Computed values

HgPb2SSe2 (Imm2) by PET-MAD-S 1.6 (machine-learned potential) (remark: without LO-TO splitting) -> maximum zone-center phonon frequency (no LO-TO splitting) 171 cm-1
Ti2NbHfN2 (Pm) by PBEsol -> V/N 13.1 Å³ per atom
NiZr3O (Cmcm) by r2SCAN (remark: without LO-TO splitting) -> maximum zone-center phonon frequency (no LO-TO splitting) 418 cm-1
CoVGe (P6_3/mmc) by WC (remark: doubtful: the average over energy may be far from the value at the Fermi level itself, and can even change the other way) -> density of electronic states g(E) within roughly 0.2 eV on either side of the Fermi level 1.055 states/eV per atom
2H-Ge, uniaxially strained by +1% along [1-100] by PBEsol -> min. optical phonon freq. at Γ (imag. as negative) 50.05 cm-1
Ni3Rh2 (Immm) by LDA -> magnetic moment per atom 0.00 Bohr magnetons per atom
SiF4 (I-43m), external pressure of 4 GPa by rVV10 (remark: without LO-TO splitting) -> maximum zone-center phonon frequency (no LO-TO splitting) 929 cm-1
Pb3Ge5 (Amm2), +2.25% (010) biaxial strain, out-of-plane dimension fixed by r2SCAN -> ⟨dNN⟩ 2.637 Å, shortest bond length from Pb to its first coordination sphere 2.730 Å, maximum distance from Pb to its first-shell neighbors 2.940 Å
β-Mo2HfO8, -2% isotropic strain within the (001) plane by HSE06 (remark: doubtful: the cell may not be fully relaxed; without LO-TO splitting) -> maximum zone-center phonon frequency (no LO-TO splitting) 1075 cm-1
ScBaGeF (P4/nmm), +1% isotropic strain within the (110) plane by DD-r2SCANH -> theoretical band-gap energy 1.57 eV
full-Heusler SnNi2Nb by LDA -> V/N 14.0 Å³ per atom; vs measured: volume 14.58 Å³/atom (diffraction)
Zn3Ga4Ba (P4/mmm) by PET-OMat-S (machine-learned potential) -> bulk elastic modulus 45 GPa
Cs4KClI4 (Immm) by PBEsol (remark: doubtful: the cell and its end members may not have kept one structure) -> enthalpy of mixing ΔH_mix from the Immm end members Cs5ClI4 and K5ClI4 6.162 meV atom⁻¹
BaSrCa2N8 (P2) by r2SCAN -> density of electronic states g(E) within roughly 0.4 eV on either side of the Fermi level 0.461 states/eV per atom, largest normal-mode wavenumber at the simulation cell's Brillouin-zone center 1605 cm-1, enthalpy of mixing ΔH_mix from the C2 end members SrCaN4 and BaCaN4 7.476 meV atom⁻¹
Zr2Ti2PbSb (I4mm) by PBEsol -> formation energy per atom -0.46 eV atom⁻¹
LiScSeTe (R3m) by PBEsol -> formation energy per atom -1.39 eV atom⁻¹